Simulation summary

MgAg<sub>2</sub>Sn in Fm-3m by r2SCAN => average volume per atom 19.5 Å³/atom
SrCuGe in P-6m2 by r2SCAN => r2SCAN resistivity of a square wire of width 8 nm at 300 K 25.7 uOhm cm
Ta10Rh5H4 in P42/mnm by r²SCAN+rVV10 => magnetic moment per atom 0.00 μB/atom
ZrNBr in Pmmn by r²SCAN+D4 => density 4.69 g/cm^3, decomposition energy (negative if stable) 33 meV/atom
NaLa(CO3)2 in Pmc21 by r2SCAN => G-modulus 21.1 GPa, Young's modulus 53.8 GPa
Mn<sub>2</sub>BiSb in Pmmn by r2SCAN => magnetic moment per atom 1.92 μB/atom
Ba<sub>3</sub>SnO in P6<sub>3</sub>/m by PBEsol, at 300 K with vibrations => vibrationally corrected PBEsol equilibrium volume at 300 K 32.09 Å³/atom [observed: Ba3SnO (Pm-3m): volume 32.34 Å³/atom (diffraction)]
PbB<sub>2</sub>O<sub>3</sub>F<sub>2</sub> in P31m by r²SCAN+rVV10 => computed band gap E<sub>g</sub> 5.91 eV
In<sub>5</sub>Sb in Cmmm by r²SCAN+rVV10 => average volume per atom 27.1 Å³/atom
KSn<sub>2</sub>Br<sub>5</sub> in I4/mcm by r²SCAN+rVV10 => density 4.56 g/cm^3, decomposition energy (negative if stable) -15 meV/atom, cohesion energy 3.05 eV/atom
KZnAs in P-6m2 by HSE06 => computed band gap E<sub>g</sub> 1.06 eV
Pb<sub>3</sub>(AsO<sub>4</sub>)<sub>2</sub> in R-3m by HSE06 => computed band gap E<sub>g</sub> 4.32 eV